DFT results

Task: estimate the DFT-PBEsol result for a sheet of InSb3Se4Te2 (on the lattice of BiSb3Se4Te2).
Answer: calculated bandgap energy 0.48 eV

Q: What does DFT-PBE give for B3Al3As3Bi2Sb [Cm]?
A: The volume is 22.1 Å3/atom.

Q: What does DFT-PBE give for MnCoB2 [P21/m]?
A: The electronic density of states near the Fermi level (within about 0.2 eV) is 0.625 states/eV per atom, the spin polarization around the Fermi energy is -50.42 % and the largest local magnetic moment (spin contribution) is 1.414 Bohr magnetons.

Q: What does DFT-r2SCAN give for ordered CsTlBr1.5Cl1.5 [#42] (uniaxially strained by +1.6% along [010])?
A: The volume is 37.7 Å3/atom.

Task: estimate the DFT (LDA) result for K2Zn3N2Te [P6/mmm].
Answer: ρ_calc 3.712 g/cm³, mean distance to the closest neighbouring atom 2.288 Å, lattice constant a 6.173 Å, c 5.827 Å and avg. NN distance at the K site (14 neighbors) 3.408 Å

Task: estimate the DFT-PBE result for a sheet of O6 Re1 W1 (remark: doubtful).
Answer: E_vac − E_F 6.88 eV

Task: estimate the PET-OMat-S (machine-learned potential) result for Sn2WSiO8 [R3m].
Answer: volume 27.3 Å3/atom

Q: What does PET-OMat-S (machine-learned potential) give for Br2 Cl1 Cu1 Na2 [#156]?
A: The volume is 23.3 Å3/atom.

Task: estimate the PET-OMAD-S (machine-learned potential) result for ordered Si0.5Ge0.5 [#156] (under biaxial strain of +0.8% in the (0001) plane).
Answer: energy relative to the unstrained structure 1.482 meV/atom and mean in-plane stress σ_∥ (positive = tensile) 1.375 GPa

Task: estimate the DFT-HSE06 result for zinc thioaluminate (ZnAl2S4) [#227].
Answer: calculated minimum vertical band gap 3.458 eV

Task: estimate the DFT-PBEsol result for Fe1 Mg1 O2 [#123].
Answer: total magnetic moment per atom 0.70 μB/atom

Q: What does SevenNet-l3i5 (machine-learned potential) give for Cu2 O4 Sn1 [#121] (remark: doubtful: it relaxed to a cell whose proportions differ from the given one's by over 8%)?
A: The lowest zone-centre optic mode frequency (negative when imaginary) is 68.39 cm-1.

Task: estimate the DFT-r2SCAN result for In1 Li2 Pb1 [#225] (under biaxial strain of +1% in the (001) plane) (remark: doubtful: the k-mesh, or the interpolation on it, may be too coarse).
Answer: electronic density of states near the Fermi level (within about 0.2 eV) 0.299 states/eV per atom and mean Fermi velocity ⟨v_F⟩ 12.15 10⁵ m/s

Task: estimate the LDA (VWN) result for VSnS4 [P3m1] (-2.25% biaxial strain in the (0001) plane).
Answer: total magnetic moment per atom 0.15 μB/atom

Task: estimate the DFT-PBEsol result for ordered Hf0.5Zr0.5Mo2 [#216] (5 GPa).
Answer: lattice constant a 7.456 Å, ρ_calc 10.47 g/cm³, mean distance to the closest neighbouring atom 2.788 Å, shortest Zr–neighbor distance in the first coordination shell 3.091 Å, maximum distance from Zr to its first-shell neighbors 3.228 Å and dilatation ΔV/V -2.286 %

Q: What does DFT-PBE give for Cd2HgSeTe2 [P3m1] (remark: without LO-TO splitting)?
A: The maximum zone-center phonon frequency (no LO-TO splitting) is 156 cm-1.

Task: estimate the DFT-PBEsol result for zinc-blende boron phosphide.
Answer: formation energy -0.44 eV per atom
In experiments on it, the formation enthalpy is -115.5 kJ/mol, or -0.5984 eV/atom (298 K, fluorine combustion calorimetry).

Q: What does DFT-PBEsol give for L11 NiCu [R-3m] (+3% uniaxial strain along [0001], other dimensions held)?
A: The mean distance to the closest neighbouring atom is 2.473 Å, the shortest Ni–neighbor distance in the first coordination shell is 2.473 Å and the maximum distance from Ni to its first-shell neighbors is 2.535 Å.

Task: estimate the DFT-PBEsol result for Rh3 Ru7 [#187].
Answer: lattice constant a 2.693 Å, c 21.31 Å, ρ_calc 12.61 g/cm³, mean distance to the closest neighbouring atom 2.628 Å, shortest Ru–neighbor distance in the first coordination shell 2.609 Å and maximum distance from Ru to its first-shell neighbors 2.693 Å

Task: estimate the MACE-MPA-0 (machine-learned potential) result for Ni1 Pt1 Se2 [#164] (remark: without LO-TO splitting).
Answer: maximum zone-center phonon frequency (no LO-TO splitting) 193 cm-1

Task: estimate the rigid-ion Morse (force field) result for Ruddlesden-Popper Sr2ZrO4 (under biaxial strain of +0.8% in the (001) plane).
Answer: energy relative to the unstrained structure 1.899 meV/atom and mean in-plane stress σ_∥ (positive = tensile) 2.362 GPa

Q: What does AM05 give for Li3AuB4C4 [P2/m] (remark: doubtful: it includes the strain energy of another functional's geometry)?
A: The formation energy is -0.10 eV per atom.

Q: What does MACE-MPA-0 (machine-learned potential) give for ordered PbZr0.5Ti0.5O3 [#123]?
A: The bulk modulus K is 166 GPa.
Measurements on PbZr0.5Ti0.5O3 (alloy) find a bulk modulus of 76 GPa (ceramic, sample possibly porous).

Q: What does DFT-PBE give for TaTi2C3 [Immm]?
A: The electronic density of states near the Fermi level (within about 0.2 eV) is 0.273 states/eV per atom, the directionally averaged bare plasma frequency is 5.442 eV and the direction-averaged resistivity scaling figure of merit (ρ_0λ) is 11.01 10⁻¹⁶ Ω m².

Q: What does LAK give for ordered AuIn0.5Ga0.5O2 [#12] (uniaxially strained by -3% along [001])?
A: The calculated minimum vertical band gap is 0.548 eV.

Task: estimate the DFT-PBEsol result for WC-type molybdenum phosphide.
Answer: volume 14.3 Å3/atom
In experiments on it, the volume is 14.35 Å³/atom (diffraction).

Q: What does DFT-r2SCAN give for LiInAuSn [F-43m]?
A: The electronic density of states near the Fermi level (within about 0.2 eV) is 0.426 states/eV per atom.

Task: estimate the PBE0 result for rock-salt BaS [Fm-3m].
Answer: calculated bandgap energy 3.86 eV
In experiments on it, the band gap is 3.88 eV.

Q: What does DFT-PBEsol give for Co2 Ni1 Si6 [#164] (8 GPa)?
A: The electronic density of states near the Fermi level (within about 0.2 eV) is 0.208 states/eV per atom.

Q: What does DFT-PBEsol give for NiAs-type magnesium sulfide [#194]?
A: The energy relative to the rock-salt phase is 28.28 meV/atom.

Q: What does DFT-PBEsol give for Co2 Fe3 Pt1 [#10] (under biaxial strain of +1.5% in the (001) plane)?
A: The total magnetic moment per atom is 1.99 μB/atom.

Q: What does GLLB-SC give for ordered Al0.25In0.75As [#215]?
A: The calculated minimum vertical band gap is 0.799 eV.